Simulation summary

[HSE06] rhombohedral Y₂GeCl₂ in R3̄m: calculated band gap = 0.49 eV
[HSE06] CeSiO4 in Cmcm: calculated band gap = 2.73 eV
[HSE06] monoclinic VO₂F in P2₁: calculated band gap = 2.89 eV
[HSE06] orthorhombic CuAl₃P₂S₂ in Pmn2₁: calculated band gap = 2.07 eV
[HSE06] trigonal Li₂In₄S₅ in P3̄m1: calculated band gap = 0.53 eV
[DD-RSH-CAM] rhombohedral Na₂Li₂CaP₂ in R3̄m: calculated band gap = 2.25 eV
[DD-r2SCANH with spin-orbit coupling] chalcopyrite-type CuPN₂: calculated band gap = 3.53 eV
[DD-r2SCANH with spin-orbit coupling] NaBaP in P-62m: calculated band gap = 1.87 eV
[HSE06] tetragonal Sr₃LaSbTe₃ in P4/mmm: calculated band gap = 0.51 eV
[HSE06] trigonal Y₂O₂S: calculated band gap = 4.14 eV; vs expt.: band gap 4.7 eV
[HSE06] trigonal PbTaSbO₆ in P312: calculated band gap = 3.14 eV
[HSE06] hexagonal BiTeCl in P6₃mc: calculated band gap = 1.74 eV; vs expt.: band gap 0.77 eV (an absorption edge that doping may raise slightly, at 5 K, by infrared transmission, on thin flakes)